BaNbO3 (P63/mmc); SevenNet-l3i5 (machine-learned potential); elastic stiffness c44: 38.57 GPa
CrVO4-type titanium orthosilicate; r2SCAN (remark: doubtful: it includes the strain energy of another functional's geometry); relative energy vs. the F-43m polymorph: 49.15 meV/atom
Pb3Zr2TiO9 (Amm2, orthorhombic); SevenNet-0 (machine-learned potential); atomic volume: 14.5 Å³ per atom
TiTaPt2Si4 (P2/m, monoclinic); PBE; electronic DOS in a window of about ±0.2 eV centered on the Fermi energy: 0.420 states/eV per atom
CoNi2Cu (C2/m, monoclinic); LDA; electronic DOS in a window of about ±0.2 eV centered on the Fermi energy: 1.102 states/eV per atom; average Fermi velocity: 2.520 10⁵ m/s; spin polarization near E_F: -67.77 %; largest local spin magnetic moment μ_spin: 1.565 μB
InS (C2/m), +2% biaxial strain in the (010) plane; GW (G₀W₀@PBE); calculated band-gap energy: 1.21 eV; vs experiment: unstrained InS (Pnnm): band gap = 1.9 eV (single crystal, 300 K, optical measurements)
InGa3B4O12 (R32, rhombohedral); RPBE (remark: doubtful: it includes the strain energy of another functional's geometry); heat of formation: -1.92 eV atom⁻¹
InAlN2 (P3m1, trigonal), under an applied pressure of 6 GPa; LDA; atomic volume: 12.2 Å³ per atom